Calculated properties

r2SCAN predicts that ThFeC (P42/mmc) has a volume of 17.4 A^3/atom. r2SCAN+U predicts that V2O5 (Cc) has a volume of 13.4 A^3/atom. In the lab, V2O5 (Pmmn) shows a volume of 12.65 Å³/atom (diffraction).